[optB88-vdW] trigonal HfSnS2Se2 (P3m1, no. 156), pressure: 2 GPa (remark: without LO-TO splitting): ω_max(Γ) = 323 cm^-1
[SevenNet-l3i5 (machine-learned potential)] Ca2SnTiO6 (Amm2) (remark: without LO-TO splitting): ω_max(Γ) = 763 cm^-1
[MACE-MPA-0 (machine-learned potential)] ε-FeSi (P213), at 6 GPa (remark: without LO-TO splitting): ω_max(Γ) = 413 cm^-1 [measured: FeSi (cubic, P213) at ambient pressure: highest zone-centre phonon = 466 cm⁻¹ (single crystal, 20 K, infrared reflectivity with Kramers-Kronig analysis)]
[r2SCAN] beta-NiZn (Pm-3m), -3.6% uniaxial strain along [001] (remark: without LO-TO splitting): ω_max(Γ) = 252 cm^-1